Crystal  Space group  System  Method  Remark  Magnetic moment per atom [Bohr magnetons per atom]  experimental value
CoAl₂  -  thin (001)-oriented layer, thickness ~8 Å, Ga replacing the outermost Al atoms  PBEsol  -  0.4  -
FeCo  -  thin (110)-oriented layer, thickness ~8 Å, Ni replacing the outermost Co atoms  PBEsol  -  2.1  -
VNiSi  F4̄3m, #216  -  r²SCAN  -  0.3  -
brucite-type H₂MnO₂  -  -  SCAN  not the ground state  1.0  -
VFePd₃Ni₃  P4̄m2, #115  -  WC  -  0.7  -
CaCu5-type GdCo₅  -  -  rSCAN  not the ground state  2.5  saturation moment per atom 0.2 μB
PtCu₂Al₂  -  thin (001)-oriented layer, ~13 Å slab cut parallel to {110} of the tetragonal parent structure, with Co occupying the outermost Cu sites  AM05  -  0.1  -
GeCrTe3  R-3  -  rev-vdW-DF2  -  0.6  net moment 0.6 μB/atom (roughly, at 2 K, by SQUID magnetometry, on a single crystal)
IrCo₂Ni  Pmmm, #47  -  PW91  not the ground state  1.1  -
MoCo3  Pm-3m  -  PBE  -  0.2  -
LiCu₂F₅  Cmcm, #63  -  r²SCAN  -  0.2  -
Co₃Cl₅Br  Cm, #8  -  PBEsol  -  1.0  -